Simulation summary

Al$_{7}$Sb$_{5}$As$_{2}$ (R3m) (P = 1.5 GPa) was studied in HSE06, where its volume equals 27 Å³ per atom. Within PBEsol, CrFe$_{2}$Rh (I4/mmm) (remark: doubtful) is found to have a volume of 12 Å³ per atom. MnTe (I4/m) was studied in PBEsol, where its volume equals 21 Å³ per atom. As measured, MnTe (P63/mmc) has a volume of 25.20 Å³/atom (diffraction). HfZrSi$_{2}$ (P4/mmm) was studied in r²SCAN, where its volume equals 19 Å³ per atom.